{"compound": "NaTiSSe", "space_group": "Pmm2", "system": "+3% biaxial strain in the (001) plane, other dimensions held", "method": "hybrid DFT (HSE06)", "magnetic moment per atom [μ_B/atom]": 0.25}
{"compound": "KBiS2", "space_group": "R-3m", "method": "SevenNet-l3i5 (machine-learned potential)", "wavenumber of the lowest-lying optical phonon at the Brillouin zone centre (negative if imaginary) [cm^-1]": 63.19}
{"compound": "SnSi2Ge3", "space_group": "Imm2", "system": "-2% uniaxial strain along [010]", "method": "DFT (PBEsol)", "volume [Å³ per atom]": 23.1}
{"compound": "SrCaHfBiO6", "space_group": "F-43m", "method": "DFT (r2SCAN)", "electronic DOS in a window of about ±0.2 eV centered on the Fermi energy [states/eV per atom]": 0.215}
{"compound": "SnGeSi2O8", "space_group": "Pmmm", "method": "DFT (PBEsol)", "volume [Å³ per atom]": 9.3}
{"compound": "Bi2Te2S", "system": "sheet, +2.4% uniaxial strain along a shortest lattice vector", "method": "PET-OMat-S (machine-learned potential)", "remark": "without LO-TO splitting", "highest phonon wavenumber at q = 0 (without LO–TO splitting) [cm^-1]": 219}
{"compound": "Ag3LiS2", "space_group": "Ibam", "system": "-1.5% uniaxial strain along [100]", "method": "DFT (PBEsol)", "calculated smallest valence-to-conduction band gap at the same k-point [eV]": 1.349}
{"compound": "CoCu", "space_group": "Cmmm", "method": "MACE-MPA-0 (machine-learned potential)", "wavenumber of the lowest-lying optical phonon at the Brillouin zone centre (negative if imaginary) [cm^-1]": -72.27}
{"compound": "W2MoO9", "space_group": "Cmmm", "system": "+1% uniaxial strain along [010]", "method": "DFT (PBEsol)", "calculated smallest valence-to-conduction band gap at the same k-point [eV]": 0.981}
{"compound": "Zn3PBi", "space_group": "Pmm2", "method": "WC", "volume [Å³ per atom]": 21.7}
{"compound": "CdZnGe2O6", "space_group": "R3", "method": "DFT (PBEsol)", "average electron effective mass [m₀]": 0.21}
{"compound": "TiMnCo", "space_group": "Imma", "method": "DFT (PBEsol)", "volume [Å³ per atom]": 12.0}
{"compound": "tetragonal BaNi2As2", "space_group": "I4/mmm", "system": "+3% uniaxial strain along [001]", "method": "DFT (PBEsol)", "remark": "doubtful", "unit-cell parameter a [Å]": 4.000, "experiment": "unstrained BaNi2As2 (I4/mmm): a = 4.144, c = 11.656 Å (single crystal, 250 K, single-crystal X-ray diffraction)"}
{"compound": "Al3B5N8", "space_group": "Pmm2", "system": "at 1 GPa", "method": "rev-vdW-DF2", "average electron effective mass [m₀]": 0.70}
{"compound": "MgSiN2", "space_group": "P3m1", "method": "hybrid DFT (HSE06)", "calculated E_g [eV]": 2.87, "experiment": "MgSiN2 (wurtzite-type superstructure, orthorhombic, Pna21): band gap 5.6 eV (powder, X-ray absorption and emission spectroscopy)"}
{"compound": "Be7EuAu3", "space_group": "R-3c", "method": "PBE+U", "unit-cell parameter a [Å]": 7.298, "lattice constant c [Å]": 20.80}
{"compound": "Ba2ZrTiO6", "space_group": "Fm-3m", "method": "PET-OMat-S (machine-learned potential)", "volume [Å³ per atom]": 14.1}
{"compound": "B3 AlP", "method": "DFT (PBEsol)", "calculated E_g [eV]": 1.45, "experiment": "band gap 2.45 eV (zincblende, 298 K, indirect)"}
{"compound": "Ga2AlSbAs2", "space_group": "Cm", "system": "+2% biaxial strain in the (001) plane", "method": "DFT (LDA)", "directional harmonic mean hole mass ⟨1/m_h*⟩⁻¹ [m₀]": 0.083, "E_strain [meV atom⁻¹]": 7.269, "direction-averaged in-plane stress σ_ip (positive for tension) [GPa]": 2.371}
{"compound": "SnHfS3", "space_group": "Pnma", "method": "SevenNet-l3i5 (machine-learned potential)", "volume [Å³ per atom]": 25.2, "experiment": "volume 23.42 Å³/atom (diffraction)"}
{"compound": "Si3C", "space_group": "P2_1/m", "method": "DFT (PBE)", "electronic DOS in a window of about ±0.2 eV centered on the Fermi energy [states/eV per atom]": 0.159}
{"compound": "SnAl2", "space_group": "Immm", "system": "-1.6% biaxial strain in the (010) plane", "method": "DFT (PBE)", "remark": "doubtful", "E_strain [meV atom⁻¹]": 4.259}
{"compound": "Pb6C5Ge", "space_group": "R3", "method": "DFT (PBEsol)", "volume [Å³ per atom]": 20.0}
{"compound": "rock-salt CrN", "space_group": "Fm-3m", "method": "DFT (PBEsol)", "remark": "not the ground state", "compression modulus [GPa]": 223, "experiment": "bulk modulus 257 GPa (powder, 300 K, synchrotron X-ray diffraction in a large-volume press)"}
{"compound": "CaMgAsI", "space_group": "Pmm2", "method": "MS2", "remark": "doubtful: it includes the strain energy of another functional's geometry", "heat of formation [eV per atom]": -0.95}
{"compound": "33R-SiC", "space_group": "R3m", "method": "GFN1-xTB (tight binding)", "average electron effective mass [m₀]": 0.58, "experiment": "SiC (phase not stated): electron mass 0.6 m_e (mean value)"}
{"compound": "Sn3CGe2", "space_group": "Cm", "method": "SCAN", "calculated E_g [eV]": 0.00}
{"compound": "HfTi2Si2", "space_group": "I4/mmm", "system": "+2.4% biaxial strain in the (110) plane", "method": "DFT (PBE)", "electronic DOS in a window of about ±0.2 eV centered on the Fermi energy [states/eV per atom]": 0.707, "E_strain [meV atom⁻¹]": 15.22, "direction-averaged in-plane stress σ_ip (positive for tension) [GPa]": 6.066}
{"compound": "TiSSe", "system": "2D form, -2.4% biaxial strain in its plane", "method": "BLYP", "electronic DOS in a window of about ±0.2 eV centered on the Fermi energy [states/eV per atom]": 0.223, "E_strain [meV atom⁻¹]": 11.74, "average in-plane stress (tensile positive) [N/m]": -2.213}
{"compound": "MoRuSi", "space_group": "F-43m", "method": "SevenNet-l3i5 (machine-learned potential)", "compression modulus [GPa]": 205}
{"compound": "W2MoTaS8", "space_group": "P-6m2", "method": "GFN1-xTB (tight binding)", "wavenumber of the lowest-lying optical phonon at the Brillouin zone centre (negative if imaginary) [cm^-1]": 12.88}
{"compound": "Be4Se3S", "space_group": "P-43m", "system": "-1% biaxial strain in the (111) plane", "method": "GLLB-SC", "calculated smallest valence-to-conduction band gap at the same k-point [eV]": 4.087}